Calculated properties

| formula | space group | system | theory | remark | result | experiment |
|---|---|---|---|---|---|---|
| ordered Mg₀.₅Zn₀.₅O | R3̄m | - | SCAN | doubtful: it includes the strain energy of another functional's geometry | enthalpy of formation -2.30 eV atom⁻¹ | - |
| ZrSe₃ | - | 2D slab, +0.8% biaxial strain in its plane | PET-MAD-S 1.6 (machine-learned potential) | - | ΔE vs. the undeformed cell 1.048 meV/atom; average in-plane stress (tensile positive) 0.793 N/m | - |
| ordered Hf₀.₂Zr₀.₈O₂ | R3̄m | - | HSE06 | - | calculated energy gap 5.02 eV | - |
| HfZr₂SiO₈ | I4̄ | +1.5% shear strain between [001] and [100] | PBE | - | average nearest-neighbor distance 1.893 Å; minimum first-shell coordination distance d_min of Hf 2.020 Å; longest Hf–neighbour distance in the first coordination sphere 2.032 Å | - |
| Ge₂Ga₂Te₅ | P3̄m1 | - | rev-vdW-DF2 | - | lattice constant a 4.119 Å; lattice constant c 16.55 Å; mass density 6.301 g/cm3; average nearest-neighbor distance 2.839 Å | - |
| Mg4ZnO5 | R-3m | - | SevenNet-0 (machine-learned potential) | - | bulk elastic modulus 142 GPa | - |
| PbHgSe₂ | - | 2D slab, +1.5% biaxial strain in its plane | HSE03 | - | calculated energy gap 0.65 eV | - |
| CsPbI₂Br | Pmmm | started as P21/m | HSE03 | - | calculated energy gap 2.64 eV | - |
| BTiN₂Cl | I4̄m2 | - | PBEsol | - | ε(0) 38.6 | - |
| ZnSiO₃ | R32 | - | rigid-ion Morse (force field) | - | stiffness matrix element C44 44.15 GPa; Poisson's ratio (Voigt–Reuss–Hill average) 0.349; isotropic aggregate VP 7.781 km s⁻¹; shear sound speed (polycrystalline) 3.745 km s⁻¹; Debye temperature from elastic constants 603.6 K | - |
| CaF2-type CoSi₂ | - | at 4 GPa | GFN1-xTB (tight binding) | - | average volume per atom 13.4 Å^3/atom | CoSi2 (Fm-3m) at ambient pressure: volume = 12.87 Å³/atom (diffraction) |
| Ta₂O₅ | Pmmn | - | PET-OMat-S (machine-learned potential) | - | average volume per atom 14.1 Å^3/atom | Ta2O5 (Pmmm): volume = 12.73 Å³/atom (diffraction) |